Calculated properties

La4Sn2O [I4/mmm] was studied in HSE06 (remark: doubtful: the average over energy may be far from the value at the Fermi level itself, and can even change the other way), where its density of states within about 0.2 eV of the Fermi level equals 0.821 states/eV per atom.

Within HISS, COSe [R3m] (at 2 GPa) is found to have a theoretical smallest direct gap of 5.476 eV and a hole mass (harmonic mean over directions) of 1.685 m_e.

cubic double perovskite Sr2AlNbO6 (biaxially strained by -3% in the (001) plane) was studied in r2SCAN, where its electron effective mass equals 0.90 electron masses.

Within PBEsol, MgZrF6 [P4/mmm] (P4/mmm order with 67% unlike pairs) is found to have a volume of 16.3 Å³ per atom.

Within HSE06, La2FeCoO6 [No. 148] (under uniaxial strain of -2.25% in the [0001] direction, other dimensions fixed) is found to have a largest spin moment on one atom of 4.121 μB.

Within MACE-MPA-0 (machine-learned potential), Au6Pt5 [No. 71] (remark: doubtful: it relaxed to a cell whose proportions differ from the given one's by over 8%) is found to have a lowest optical phonon at the zone centre (negative if imaginary) of 32.54 cm⁻¹.

1T-CrTe2 (same cell size and shape as NbTe2) was studied in PBEsol+DMFT, where its theoretical band gap equals 0.00 eV.

Measurements on unstrained HgGa2Se4 (thiogallate, I-4) find a smallest direct gap of 1.95 eV (300 K, optical). defect chalcopyrite HgGa2Se4 (under uniaxial strain of +3% in the [001] direction, other dimensions fixed) was studied in r2SCAN, where its theoretical smallest direct gap equals 1.321 eV.

Within mTASK, CaPdAuGa2 [I-4m2] (at 2.5 GPa) is found to have a density of states within about 0.2 eV of the Fermi level of 0.374 states/eV per atom.

Within PBEsol, MgLa2FeO6 [No. 148] is found to have a magnetic moment of 0.20 μB per atom.

HfSnPt3Se10 [No. 156] was studied in rVV10, where its formation energy equals -0.52 eV per atom.

K2CuCl3 [I4/mmm] was studied in HSE06, where its density equals 2.482 g/cm³, its mean distance to the nearest neighbour equals 2.562 Å, its lattice constant a equals 4.454 Å, its lattice constant c equals 16.73 Å and its mean distance from the K site to its 6 nearest neighbours equals 3.125 Å.

Within LDA, MgGa2SnO6 [No. 164] (remark: doubtful: it relaxed to a cell whose proportions differ from the given one's by over 8%) is found to have a volume of 11.2 Å³ per atom.

TaAg8 [I4/mmm] was studied in PBEsol, where its formation energy equals 0.22 eV per atom.

Within r2SCAN+rVV10, YCuSTe [No. 166] is found to have a hole mass (harmonic mean over directions) of 0.240 m_e.

When ZrIrSi (Pnma) is measured, the band gap is 0 eV (a metal, no gap). ZrIrSi [No. 189] was studied in HISS, where its theoretical band gap equals 0.00 eV.

YRu3AlBi [No. 187] was studied in HSE06, where its density of states within about 0.2 eV of the Fermi level equals 0.482 states/eV per atom, its spin polarisation near the Fermi level equals -28.10 % and its largest spin moment on one atom equals 0.579 μB.

SbInO3 [No. 62] was studied in LAK (remark: doubtful: it includes the strain energy of another functional's geometry), where its formation energy equals -1.66 eV per atom.

Within r2SCAN, RuGe4 [No. 152] is found to have a formation energy of -0.01 eV per atom.

When Ba2BiTaO6 (R-3) is measured, the band gap is 3.2 eV (film, 40 nm, optical absorption). monoclinic Ba2BiTaO6 (+1% uniaxial strain parallel to [100]) was studied in HSE06, where its theoretical smallest direct gap equals 3.560 eV.

Within HSE06+D3, CH3N3O2Se [P-1] (-0.8% biaxial strain in the (010) plane) is found to have a longest distance from C to its first shell of neighbours of 1.089 Å.

CaCuFeGe2 [No. 119] (biaxially strained by +2.4% in the (001) plane) was studied in r2SCAN (remark: not the ground state), where its density of states within about 0.2 eV of the Fermi level equals 0.416 states/eV per atom, its spin polarisation near the Fermi level equals -22.48 %, its largest spin moment on one atom equals 2.750 μB, its energy relative to the unstrained cell equals 4.337 meV/atom and its mean in-plane stress, positive in tension equals 2.402 GPa.

LaIr3B [Pm-3m] was studied in PET-OMat-S (machine-learned potential), where its shear modulus (Hill average) equals 89.31 GPa, its Young's modulus (Hill average) equals 233.4 GPa, its elastic constant C11 equals 335.9 GPa, its elastic constant C12 equals 133.4 GPa, its elastic constant C44 equals 82.13 GPa and its Poisson's ratio (Hill average) equals 0.306.

Within r2SCAN+SOC, Hf4MoIr3 [I4/mmm] (remark: doubtful: it includes the strain energy of another functional's geometry) is found to have a formation energy of -0.88 eV per atom.